Computed values

crystal	symmetry	functional	remark	result	experiment
schafarzikite-type NiSb2O4	-	r2SCAN+U	-	maximum local magnetic moment 1.70 μ_B; magnetisation μ_0M 0.00 T; energy of the lowest non-ferromagnetic order relative to the ferromagnetic state -6 meV per magnetic atom	-
perovskite SrFeO3	-	DFT-r2SCAN	-	maximum local magnetic moment 3.21 μ_B; magnetisation μ_0M 0.82 T; spin polarization ratio at the Fermi energy (absolute value) 13 %; energy of the lowest non-ferromagnetic order relative to the ferromagnetic state 7 meV per magnetic atom	ordered moment 2.7 μB (cubic perovskite, for Fe, 77 K, stoichiometric, helical order), saturation moment per atom 0.7 μB (in a saturating field, 4 K, pulsed-field magnetization along [111])
KBa2CrNbReO9	No. 194	DFT-r2SCAN	the magnetic order is undecided	maximum local magnetic moment 2.32 μ_B; magnetisation μ_0M 0.00 T; spin polarization ratio at the Fermi energy (absolute value) 0.00 %; energy of the lowest non-ferromagnetic order relative to the ferromagnetic state 0.0 meV per magnetic atom	-
Mn5FeAs2Se2	No. 99	DFT-r2SCAN	the magnetic order is undecided	maximum local magnetic moment 3.96 μ_B; magnetisation μ_0M 0.08 T; spin polarization ratio at the Fermi energy (absolute value) 44 %; energy of the lowest non-ferromagnetic order relative to the ferromagnetic state -266 meV per magnetic atom	-
Mn2PdO6	No. 58	r2SCAN+U	-	maximum local magnetic moment 2.51 μ_B; magnetisation μ_0M 0.00 T; energy of the lowest non-ferromagnetic order relative to the ferromagnetic state -24 meV per magnetic atom	-
TiV2O3	P-3m1	DFT-r2SCAN	-	maximum local magnetic moment 2.03 μ_B; magnetisation μ_0M 0.00 T	-
HgNi3O2(TeO3)2	No. 166	r2SCAN+U	-	maximum local magnetic moment 1.68 μ_B; magnetisation μ_0M 0.00 T; energy of the lowest non-ferromagnetic order relative to the ferromagnetic state -4 meV per magnetic atom	-
CuTa2O6	No. 14	DFT-r2SCAN	-	maximum local magnetic moment 0.71 μ_B; magnetisation μ_0M 0.00 T; energy of the lowest non-ferromagnetic order relative to the ferromagnetic state -2 meV per magnetic atom	-
Mn2Al2HfON4	R-3m	DFT-r2SCAN	-	maximum local magnetic moment 4.15 μ_B; magnetisation μ_0M 0.00 T; energy of the lowest non-ferromagnetic order relative to the ferromagnetic state -87 meV per magnetic atom	-
FeB2P3O12	No. 5	r2SCAN+U	-	maximum local magnetic moment 3.85 μ_B; magnetisation μ_0M 0.00 T; energy of the lowest non-ferromagnetic order relative to the ferromagnetic state -3 meV per magnetic atom	-
2H-NbSe2	P63/mmc	r2SCAN+rVV10	the magnetic order is undecided	maximum local magnetic moment 0.52 μ_B; magnetisation μ_0M 0.15 T; spin polarization ratio at the Fermi energy (absolute value) 62 %; energy of the lowest non-ferromagnetic order relative to the ferromagnetic state 3.3 meV per magnetic atom	-
HfTi2Nb4Mo	No. 160	DFT-r2SCAN	the magnetic order is undecided	maximum local magnetic moment 0.53 μ_B; magnetisation μ_0M 0.00 T; spin polarization ratio at the Fermi energy (absolute value) 0.00 %; energy of the lowest non-ferromagnetic order relative to the ferromagnetic state -3 meV per magnetic atom	-
C14 VBe2	P63/mmc	DFT-r2SCAN	the magnetic order is undecided	maximum local magnetic moment 0.71 μ_B; magnetisation μ_0M 0.00 T; spin polarization ratio at the Fermi energy (absolute value) 0.00 %; energy of the lowest non-ferromagnetic order relative to the ferromagnetic state 0.0 meV per magnetic atom	-
CmScRh2	P4/mmm	DFT-r2SCAN	-	maximum local magnetic moment 6.78 μ_B; magnetisation μ_0M 0.00 T; spin polarization ratio at the Fermi energy (absolute value) 0.00 %; energy of the lowest non-ferromagnetic order relative to the ferromagnetic state -12 meV per magnetic atom	-
NiMn2GaO6	No. 1	r2SCANh	the magnetic order is undecided	maximum local magnetic moment 3.30 μ_B; magnetisation μ_0M 0.61 T; energy of the lowest non-ferromagnetic order relative to the ferromagnetic state -25 meV per magnetic atom	-
K3SnBi2	Cmcm	r2SCAN+rVV10	-	maximum local magnetic moment 0.20 μ_B; magnetisation μ_0M 0.00 T; spin polarization ratio at the Fermi energy (absolute value) 0.00 %; energy of the lowest non-ferromagnetic order relative to the ferromagnetic state -15 meV per magnetic atom	-
MgCo2	No. 227	DFT-r2SCAN	-	maximum local magnetic moment 1.83 μ_B; magnetisation μ_0M 0.94 T; spin polarization ratio at the Fermi energy (absolute value) 59 %; energy of the lowest non-ferromagnetic order relative to the ferromagnetic state 123 meV per magnetic atom	-
VF2	No. 62	r2SCAN+U	the magnetic order is undecided	maximum local magnetic moment 2.27 μ_B; magnetisation μ_0M 0.00 T; energy of the lowest non-ferromagnetic order relative to the ferromagnetic state -6 meV per magnetic atom	-
Dy6ReO12	No. 14	DFT-PBEsol	4f moments left out; the magnetic order is undecided	maximum local magnetic moment 0.37 μ_B; magnetisation μ_0M 0.05 T; energy of the lowest non-ferromagnetic order relative to the ferromagnetic state 0.0 meV per magnetic atom	-
ZnCrTe2	No. 122	DFT-r2SCAN	-	maximum local magnetic moment 3.70 μ_B; magnetisation μ_0M 0.39 T; spin polarization ratio at the Fermi energy (absolute value) 100 %; energy of the lowest non-ferromagnetic order relative to the ferromagnetic state 49 meV per magnetic atom	-
NdCrBeB3	Cmmm	DFT-r2SCAN	4f moments left out	maximum local magnetic moment 2.26 μ_B; magnetisation μ_0M 0.00 T; spin polarization ratio at the Fermi energy (absolute value) 0.00 %; energy of the lowest non-ferromagnetic order relative to the ferromagnetic state -254 meV per magnetic atom	-
LiMoN2	P63/mmc	DFT-r2SCAN	the magnetic order is undecided	maximum local magnetic moment 0.12 μ_B; magnetisation μ_0M 0.09 T; spin polarization ratio at the Fermi energy (absolute value) 36 %; energy of the lowest non-ferromagnetic order relative to the ferromagnetic state 0.0 meV per magnetic atom	-
La3WO7	No. 11	r2SCAN+U	-	maximum local magnetic moment 0.41 μ_B; magnetisation μ_0M 0.00 T; energy of the lowest non-ferromagnetic order relative to the ferromagnetic state -48 meV per magnetic atom	-
Nd7Mn9O28	No. 6	DFT-r2SCAN	4f moments left out	maximum local magnetic moment 3.14 μ_B; magnetisation μ_0M 0.00 T; energy of the lowest non-ferromagnetic order relative to the ferromagnetic state -8 meV per magnetic atom	-
Cs3MnBr5	No. 140	r2SCAN+U+rVV10	the magnetic order is undecided	maximum local magnetic moment 4.40 μ_B; magnetisation μ_0M 0.17 T; energy of the lowest non-ferromagnetic order relative to the ferromagnetic state 0.0 meV per magnetic atom	-
Mg5Fe(CO3)6	No. 147	DFT-r2SCAN	-	maximum local magnetic moment 3.46 μ_B; magnetisation μ_0M 0.00 T; energy of the lowest non-ferromagnetic order relative to the ferromagnetic state -1 meV per magnetic atom	-
Co2Pt6BeSi3	No. 216	DFT-r2SCAN	-	maximum local magnetic moment 1.11 μ_B; magnetisation μ_0M 0.00 T; spin polarization ratio at the Fermi energy (absolute value) 0.00 %; energy of the lowest non-ferromagnetic order relative to the ferromagnetic state -25 meV per magnetic atom	-
Pb2NiWO6	No. 62	r2SCAN+U	-	maximum local magnetic moment 1.72 μ_B; magnetisation μ_0M 0.00 T; energy of the lowest non-ferromagnetic order relative to the ferromagnetic state -6 meV per magnetic atom	-
Cu3GeO4	No. 12	r2SCAN+U	the magnetic order is undecided	maximum local magnetic moment 0.69 μ_B; magnetisation μ_0M 0.13 T; energy of the lowest non-ferromagnetic order relative to the ferromagnetic state 0.0 meV per magnetic atom	-
Co6Ni9Ga	R-3m	DFT-r2SCAN	-	maximum local magnetic moment 1.90 μ_B; magnetisation μ_0M 1.13 T; spin polarization ratio at the Fermi energy (absolute value) 71 %; energy of the lowest non-ferromagnetic order relative to the ferromagnetic state 83 meV per magnetic atom	-
Sr2TaO4	No. 139	DFT-r2SCAN	-	maximum local magnetic moment 0.22 μ_B; magnetisation μ_0M 0.00 T; spin polarization ratio at the Fermi energy (absolute value) 0.00 %; energy of the lowest non-ferromagnetic order relative to the ferromagnetic state -15 meV per magnetic atom	-
PtAlO4	No. 109	DFT-r2SCAN	-	maximum local magnetic moment 0.28 μ_B; magnetisation μ_0M 0.20 T; spin polarization ratio at the Fermi energy (absolute value) 67 %; energy of the lowest non-ferromagnetic order relative to the ferromagnetic state 19.2 meV per magnetic atom	-